Computed values

[GGA-PBEsol] Al3PAsSb (Cm), +6.75% shear strain between [010] and [001]: minimum optical phonon frequency ω_min at the Γ point (imaginary modes negative) = 45.88 cm⁻¹
[PET-OMat-S (machine-learned potential)] Ba5Ta4O15 (P-3m1), +0.8% uniaxial strain along [1-100]: V/N = 14.9 Å^3/atom [measured: unstrained Ba5Ta4O15 (P-3m1): volume 14.29 Å³/atom (298 K, diffraction)]
[r2SCAN meta-GGA] YZn₂AlSi (Imm2): electron-phonon resistivity at 300 K = 35.0 μΩ·cm
[r2SCAN meta-GGA] Ba2OsBiO6 (R-3), at 1.5 GPa (remark: not the ground state): largest atomic spin magnetic moment = 1.623 Bohr magnetons
[r2SCAN meta-GGA] InGaAl₄Sb₆ (P3m1): hole effective mass (harmonic mean over directions) = 0.195 m_0
[TASK] Heusler TaCo₂Al, (001) in-plane biaxial strain of -0.75%: density of states N(E) averaged over approximately EF ± 0.2 eV = 0.192 states/eV per atom, mean magnitude of the group velocity on the Fermi surface = 5.159 10⁵ m/s, near-EF spin polarization = 99.77 %, largest atomic spin magnetic moment = 1.243 Bohr magnetons [measured: unstrained TaCo2Al (Fm-3m): ordered moment 0.75 μB (for Co)]
[DFT-LDA] VSi2 (Fddd) (remark: doubtful: it includes the strain energy of another functional's geometry): relative energy E_rel (reference: P6422 structure) = 25.35 meV per atom
[GGA-PBEsol] TiMoSiGe (Pmm2): electron-phonon resistivity at 300 K = 20.0 μΩ·cm